Calculated properties

DFT-PBEsol predicts that Al3PAsSb (P3m1) has an average electron effective mass of 0.33 mₑ. DFT-r2SCAN gives KInO2 (R3m) an atomic volume of 14.6 Å³ per atom. r2SCAN+SOC predicts that Sc4Sb3Se (Pm-3m) has an atomic volume of 24.3 Å³ per atom. DFT-PBEsol predicts that Sc4GaN5 (Immm) has a D_calc of 4.875 g cm⁻³, a mean NN distance of 2.196 angstrom, a unit-cell edge length a of 3.134 angstrom, a b-axis length of 4.465 angstrom, a c of 15.56 angstrom and a mean distance d_avg of the 6 nearest atoms from the Ga site of 2.190 angstrom. BEEF-vdW predicts that TiRuCoGa (F-43m) (at 2 GPa) (remark: without LO-TO splitting) has a top zone-centre optical mode of 254 1/cm. PET-MAD-S 1.6 (machine-learned potential) gives GeSn5C2 (R3m) an enthalpy of formation of 0.59 eV/atom. In the lab, Sr2SiO4 (P21/c) shows a refractive index of 1.756 (at 589 nm, greatest principal value, immersion). DFT-PBEsol gives Sr2SiO4 (strontium orthosilicate) (Fddd) an ε∞ (isotropic average) of 3.131 and an orientationally averaged refractive index in the long-wavelength limit of 1.769. SCAN gives RbIrTe2 (P63/mmc) a computed minimum direct energy gap of 1.167 eV. DFT (LDA) gives VCoGe (F-43m) an atomic volume of 13.1 Å³ per atom. DFT-HSE06 gives rocksaline MgMoN2 (+2% uniaxial strain along [0001]) a computed minimum direct energy gap of 2.531 eV, a strain energy of 6.361 meV/atom and a σ_uniaxial (tensile > 0) of 10.66 GPa. MS0 predicts that BaSrMg4In2Ga2 (Amm2) has an atomic volume of 26.8 Å³ per atom. HSE06+D3(BJ) predicts that GeZr4S3Se7 (P3m1) (remark: doubtful: the gap is so narrow that the bands may be inverted) has an average electron effective mass of 0.42 mₑ. DFT-PBEsol gives MoPtAl2 (P4/mmm) a bulk modulus B of 194 GPa. SevenNet-0 (machine-learned potential) predicts that IrPt2Cu (Pmmm) (remark: doubtful: it relaxed to a cell whose proportions differ from the given one's by over 8%) has an enthalpy of formation of -0.01 eV/atom. SOGGA predicts that MgZn2WN4 (I-42m) has a computed band gap of 2.26 eV. DFT-r2SCAN gives WPt2Cu (Pmmm) an enthalpy of formation of -0.20 eV/atom. DFT-r2SCAN predicts that Cs2Ga2SeTe3 (C2) has an atomic volume of 38.4 Å³ per atom. AM05 gives Zr2Co2Ag (Immm) (+1.5% biaxial strain in the (001) plane) an electronic DOS in a window of about ±0.2 eV centered on the Fermi energy of 0.877 states/eV per atom, a spin polarization near EF of -6.08 % and a highest spin magnetic moment among all atomic sites of 0.391 μ_B. MACE-MPA-0 (machine-learned potential) gives HfV3P2 (I4mm) a lowest zone-centre optic mode frequency (negative when imaginary) of 114.1 1/cm. rVV10 predicts that CoRh3O8 (R-3m) has a lowest zone-centre optic mode frequency (negative when imaginary) of -117.5 1/cm. DFT-PBEsol predicts that Cd2MnTe3 (P63mc) (remark: not the ground state) has a bulk modulus B of 42 GPa. DFT-r2SCAN predicts that Cd2SnZn2Te5 (Imm2) (remark: without LO-TO splitting) has a top zone-centre optical mode of 168 1/cm. DFT-r2SCAN gives ZrAuCu4 (F-43m) (+0.8% biaxial strain in the (111) plane) (remark: without LO-TO splitting) a top zone-centre optical mode of 322 1/cm. vdW-DF3-opt1 gives CaCuPtSi2 (I-4m2) (-1.2% biaxial strain in the (001) plane) an electronic DOS in a window of about ±0.2 eV centered on the Fermi energy of 0.461 states/eV per atom, a strain energy of 2.793 meV/atom and an average in-plane normal stress (+ tensile, − compressive) of -1.887 GPa.